formula	space group	system	experimental value	theory	result
orthorhombic bismuth indium selenide (BiInSe)	Pnma, no. 62	-	-	r2SCAN+rVV10	magnetic moment 0.0 μB per atom
monoclinic rubidium sodium magnesium oxide (RbNaMg3O4)	Cm, no. 8	-	-	ensemble Monte Carlo (on r2SCAN's valleys corrected by HSE06)	electron mobility along the field by Monte Carlo at 600 K 30 cm²/(V s); mean energy of electrons at 100 kV/cm and 600 K 0.085 eV; mean velocity of electrons over their first 50 nm at 100 kV/cm and 600 K 0.28 10⁷ cm/s; drift velocity of electrons at 100 kV/cm and 600 K 0.29 10⁷ cm/s
ZrNb2C3	P-3m1	-	-	r2SCAN, with independent particles	film's extinction coefficient k at 365 nm 1.89; film's refractive index n at 365 nm 3.87
orthorhombic barium magnesium arsenide (Ba2MgAs2)	Ibam, no. 72	-	-	hybrid DFT (HSE06)	theoretical band gap 1.2 eV
tetragonal Ti-Au-Ga compound TiAuGa2	P4/mmm, no. 123	-	-	DFT (r2SCAN)	share of the positive part of the expansion at 300 K that modes with a negative Grüneisen parameter cancel, by r2SCAN 0.00 %; mean linear thermal expansion at 300 K in the full quasi-harmonic approximation by r2SCAN 16.0 10⁻⁶/K; thermal stress on silicon for each kelvin (from the expansion by r2SCAN) 2.37 MPa/K
CdZnSeS	R3m	-	Cd0.5Zn0.5S0.5Se0.5 (wurtzite, P63mc): band gap = 2.43 eV (film, 300 K, optical transmission)	HSE06+D3	theoretical least direct gap 1.71 eV; density 5.16 g/cm³; energy above competing phases 79 meV/atom
monoclinic lithium titanium oxide (LiTi3O6)	C2/m, no. 12	-	-	r2SCAN, with independent particles	film's extinction coefficient k at 365 nm 0.12; film's refractive index n at 365 nm 2.54
rhombohedral magnesium thioaluminate (MgAl2S4)	R-3m, no. 166	-	MgAl2S4 (Pnma): volume = 19.10 Å³/atom (diffraction)	r2SCAN+rVV10	volume 21 Å³ per atom
orthorhombic thallium copper tantalum sulfide (TlCu2TaS4)	Ama2, no. 40	-	-	DD-r2SCANH with spin-orbit coupling	theoretical band gap 2.6 eV
triclinic In3ZnAsSe4	P1, no. 1	-	-	hybrid DFT (HSE06)	magnetic moment 0.0 μB per atom
trigonal zinc hafnium nitride (ZnHfN2)	P3m1, no. 156	temperature: 300	-	Boltzmann equation in PET-MAD, on a structure that the potential relaxed and DFT didn't	share of the lattice thermal conductivity that is tunnelling between modes at 300 K by the Boltzmann equation in a learned potential 1.76 %; share of the heat-carrying phonons' scattering that is by four-phonon collisions at 300 K by the Boltzmann equation in a learned potential 7.5 %; free path beyond which half of the heat is carried at 300 K by the Boltzmann equation in a learned potential 64.3 nm; lattice thermal conductivity along a at 300 K by the Boltzmann equation in a learned potential 11.95 W/(m K); lattice thermal conductivity along b at 300 K by the Boltzmann equation in a learned potential 11.95 W/(m K); lattice thermal conductivity along c at 300 K by the Boltzmann equation in a learned potential 9.23 W/(m K)
Zr3RhO	Cmcm	-	-	hybrid DFT (HSE06)	density 7.85 g/cm³; energy above competing phases 6 meV/atom
orthorhombic Hf-Pd compound HfPd5	Cmmm, no. 65	-	-	the bands' velocities (r2SCAN, with PBEsol's spin-orbit correction)	plasma energy in r2SCAN, with any correction for spin-orbit coupling 4.15 eV
rhombohedral Li-Cu compound LiCu6	R-3, no. 148	aluminum dissolved at low concentration	-	DFT (r2SCAN)	heat of solution of Al on Cu's site -0.72 eV; heat of solution of Al on Cu's site at saturation 0.17 eV; change of volume by one atom of Al on Cu's site 2.8 Å³
YNiGa4	Cmcm	spin-orbit: if heavy	-	DFT (r2SCAN)	resistivity at 300 K of a square wire 8 nm wide in r2SCAN, with any correction for spin-orbit coupling 31.0 μΩ cm
tetragonal cadmium beryllium telluride (Cd3BeTe4)	I-42m, no. 121	(102) surface	-	DFT (r2SCAN)	surface energy 0.3 J/m²
monoclinic bismuth zinc vanadium oxide (BiZnVO5)	P2_1/c, no. 14	-	-	DFT (r2SCAN)	density 6.03 g/cm³; energy above competing phases 11 meV/atom; cohesive energy 4.81 eV/atom
La3BiS6	R-3	-	-	Boltzmann equation in r2SCAN	share of the lattice thermal conductivity that is tunnelling between modes at 300 K by the Boltzmann equation in r2SCAN 9.37 %; ratio of the best direction's lattice thermal conductivity to the worst's at 300 K by the Boltzmann equation in r2SCAN 1.12; lattice thermal conductivity in its worst direction at 300 K by the Boltzmann equation in r2SCAN 2.40 W/(m K); mean width of the phonons, as a share of their frequency, at 300 K by the Boltzmann equation in r2SCAN 2.31 %; mean lattice thermal conductivity at 300 K by the Boltzmann equation in r2SCAN 2.59 W/(m K)
rhombohedral CuGeAsTe	R3m, no. 160	-	-	HSE06+D3	magnetic moment 0.0 μB per atom
trigonal thulium silver telluride (TmAgTe2)	P-3m1, no. 164	(10-12) surface	-	r2SCAN+rVV10	surface energy 0.6 J/m²
monoclinic calcium scandium tantalum oxide (Ca2ScTaO6)	P2_1/c, no. 14	-	-	DD-r2SCANH with spin-orbit coupling	excess of the least direct gap over the band gap by DD-r2SCANH 0.00 eV
Ba2AgTeO6	I4/m	-	-	DFT (r2SCAN)	density 6.82 g/cm³; energy above competing phases -7 meV/atom; cohesive energy 4.51 eV/atom
(021) orthorhombic Co-Be compound Co2Be3 surface	Cmcm, no. 63	-	-	DFT (r2SCAN)	surface energy 2.5 J/m²
(110) B2 AlY surface	-	-	-	DFT (r2SCAN)	surface energy 1.1 J/m²
(103) tetragonal Sc-Zr-Cu compound Sc3ZrCu2 surface	P4/mmm, no. 123	-	-	DFT (r2SCAN)	surface energy 1.4 J/m²
cubic titanium tungsten nitride (TiW3N4)	Pm-3m, no. 221	-	-	DFT (r2SCAN)	mean ε2 of the transitions between bands from 800 to 2500 nm 53.1; mean absorption of a small sphere in water from 700 to 1350 nm 0.78 μm² per μm³; mean absorption of a small sphere in water from 400 to 700 nm 9.5 μm² per μm³
magnesite (magnesium carbonate)	-	-	-	an optimally tuned hybrid (PBE-based)	theoretical excess of the least direct gap over the band gap, by the optimally tuned hybrid 0.45 eV; tuned share of exact exchange at short range 36.6 %; spread of the Wannier function that it's tuned on 1.65 Å²
monoclinic rubidium fluorosulfite (RbSO2F)	P2_1/m, no. 11	-	-	rev-vdW-DF2	density 2.94 g/cm³; energy above competing phases 10 meV/atom
ZrSe2S	P21/m	-	-	r2SCAN+rVV10	density 5.13 g/cm³; energy above competing phases -14 meV/atom; cohesive energy 4.95 eV/atom
orthorhombic barium platinum arsenide (Ba3Pt4As4)	Immm, no. 71	-	-	DFT (r2SCAN)	formation energy -1.0 eV per atom
orthorhombic mercury zinc selenide (Hg2ZnSe3)	Imm2, no. 44	(001) surface	-	r2SCAN+rVV10	surface energy 0.4 J/m²
orthorhombic SnZn2SiN4	Pmn2_1, no. 31	-	-	DFT (r2SCAN)	bulk modulus 174 GPa